Calculated properties

| formula | space group | case | experimental value | functional | remark | result |
|---|---|---|---|---|---|---|
| C<sub>16</sub>H<sub>10</sub>HgN<sub>4</sub>O<sub>2</sub> | P-1, no. 2 | at 1.5 GPa | - | HSE06+D3(BJ) | - | calculated band-gap energy 2.49 eV |
| ordered LiAl<sub>0.5</sub>Ga<sub>0.5</sub>Se<sub>2</sub> | I-4, no. 82 | - | - | r²SCAN0 | - | calculated minimum vertical band gap 4.574 eV; median energy of optical transitions 7.945 eV |
| Na3Mn2BiO6 | C2/m | at 5 GPa | - | PBE0-1/3 | - | calculated minimum vertical band gap 3.832 eV; largest local spin magnetic moment μ<sub>spin</sub> 3.770 μB |
| YGaO<sub>3</sub> | R3c, no. 161 | - | - | MACE-MPA-0 (machine-learned potential) | - | V/N 11.8 Å^3/atom |
| Zn<sub>2</sub>In<sub>2</sub>GaGe | P1, no. 1 | -0.8% biaxial strain in the (001) plane | - | hybrid DFT (HSE06) | - | calculated band-gap energy 0.00 eV |
| RuO<sub>4</sub> (ruthenium(VIII) oxide) | C2/c, no. 15 | +1% biaxial strain in the (001) plane | - | HSE06+D3 | - | calculated minimum vertical band gap 3.937 eV; E<sub>strain</sub> -0.085 meV atom⁻¹; mean biaxial stress (tension positive) 0.206 GPa |
| LiFeI<sub>4</sub> | P2/m, no. 10 | spins ferromagnetic | - | rev-vdW-DF2 | - | formation energy -0.75 eV per atom |
| tetragonal lanthanum orthovanadate | I4<sub>1</sub>/amd, no. 141 | +2.25% biaxial strain in the (001) plane | - | DFT-PBEsol | - | E<sub>strain</sub> 7.870 meV atom⁻¹; mean biaxial stress (tension positive) 3.800 GPa |
| CoNi<sub>3</sub> | P-6m2, no. 187 | - | - | DFT (LDA) | - | V/N 10.0 Å^3/atom |
| Sr<sub>2</sub>Mn<sub>3</sub>Bi<sub>2</sub>O<sub>2</sub> | I4/mmm, no. 139 | spins ferromagnetic | - | DFT (r2SCAN) | - | D(E) averaged from about 0.4 eV below to about 0.4 eV above E<sub>F</sub> 0.402 states/eV per atom; spin polarisation near the Fermi level -31.54 %; largest local spin magnetic moment μ<sub>spin</sub> 4.165 μB |
| SbTeSe<sub>4</sub> | C2, no. 5 | - | - | r²SCAN+D3(BJ) | - | mass density 5.818 g cm⁻³; mean nearest-neighbour (NN) spacing 2.791 Å; lattice constant a 13.46 Å; unit-cell parameter b 7.762 Å; unit cell dimension c 12.54 Å; ∠(a, c) of the conventional cell 100.1 ° |
| LuBiO<sub>4</sub> | P2<sub>1</sub>/c, no. 14 | +0.5% uniaxial strain along [001] | - | PET-MAD-S 1.6 (machine-learned potential) | - | E<sub>strain</sub> 0.198 meV atom⁻¹; stress along the uniaxial loading direction (positive for tension) 0.946 GPa |
| CaAu<sub>4</sub>In<sub>2</sub> | I4/mmm, no. 139 | -3% biaxial strain in the (100) plane | - | DFT (r2SCAN) | - | calculated band-gap energy 0.00 eV |
| CaBi<sub>2</sub>Ta<sub>2</sub>O<sub>9</sub> (calcium bismuth tantalate) | I4/mmm, no. 139 | - | - | hybrid DFT (HSE06) | - | strong-absorption onset (α = 10 μm⁻¹) 4.977 eV; reflectance (589 nm) 15.32 %; real refractive index (589 nm) 2.287; extinction coefficient at 589 nm 0.000; real refractive index (193 nm) 2.889; extinction coefficient at 193 nm 1.371 |
| Mn<sub>3</sub>CoNi<sub>4</sub> | P4/mmm, no. 123 | - | - | DFT-PBEsol | doubtful | magnetocrystalline anisotropy energy (MAE, easy axis positive) -0.002 meV atom⁻¹; K<sub>u</sub> -0.037 MJ/m³ |
| NaAuO<sub>2</sub> (sodium aurate) | Cmcm, no. 63 | +3% uniaxial strain along [010], other dimensions held | - | HSE06@PBE | - | calculated minimum vertical band gap 3.418 eV |
| Rb<sub>2</sub>InBiBr<sub>6</sub> | Fm-3m, no. 225 | - | - | WC | - | formation energy -1.24 eV per atom |
| Cd<sub>5</sub>SnS<sub>5</sub>Se | Cm, no. 8 | on the lattice of Cd5ZnS5Se | - | DFT (LDA) | - | effective mass of electrons 0.40 m₀ |
| Fe<sub>3</sub>Ge<sub>2</sub> | R-3m, no. 166 | spins parallel | - | DFT (LDA) | - | V/N 12.5 Å^3/atom |
| Mg<sub>2</sub>TaO<sub>3</sub> | C2/m, no. 12 | - | - | LAK | doubtful: a missing or small moment may come from starting with too little spin, or none | D(E) averaged from about 0.4 eV below to about 0.4 eV above E<sub>F</sub> 0.294 states/eV per atom |
| HgMg4Se2Te3 | R3m | -1.6% uniaxial strain along [11-20] | - | DFT-PBEsol | - | V/N 30.6 Å^3/atom |
| Ir<sub>3</sub>P<sub>2</sub> | P-4m2, no. 115 | - | - | DFT-PBEsol | - | V/N 14.2 Å^3/atom |
| Ir<sub>6</sub>Al<sub>5</sub>Si | Cmmm, no. 65 | - | - | DFT (r2SCAN) | - | lowest ω<sub>opt</sub>(Γ) (< 0 if imaginary) 74.93 cm⁻¹ |
| Fe<sub>2</sub>Co<sub>3</sub>Ge | P-3m1, no. 164 | - | - | SevenNet-l3i5 (machine-learned potential) | - | V/N 11.6 Å^3/atom |
| ordered CdSe<sub>0.8</sub>Te<sub>0.2</sub> | R3m, no. 160 | - | - | AM05 | doubtful: it includes the strain energy of another functional's geometry | formation energy -0.51 eV per atom |
| FeTlO3 | R-3 | - | FeTlO3 (Pnma): volume = 11.28 Å³/atom (diffraction) | DFT (r2SCAN) | - | V/N 15.0 Å^3/atom |
| BeCN<sub>2</sub> | I-42d, no. 122 | - | - | hybrid DFT (HSE06) | - | V/N 9.5 Å^3/atom |
| Cs2NpI6 | Fm-3m | - | - | LDA+U | - | V/N 42.2 Å^3/atom |
| BaCaNH | P63mc | +1.2% uniaxial strain along [0001] | - | DFT (r2SCAN) | - | calculated band-gap energy 2.06 eV |
| FePt<sub>6</sub>Ag | I4/mmm, no. 139 | - | - | DFT (r2SCAN) | doubtful: it includes the strain energy of another functional's geometry | formation energy -0.11 eV per atom |
| S<sub>2</sub>As<sub>2</sub>O<sub>9</sub> | P2<sub>1</sub>/c, no. 14 | - | - | HSE12 | - | calculated minimum vertical band gap 6.532 eV; directional harmonic mean hole mass ⟨1/m<sub>h</sub>*⟩⁻¹ 2.048 m₀ |
| CoAu7 | Fm-3m | - | - | PET-OMat-S (machine-learned potential) | not the ground state | bulk modulus K 136 GPa |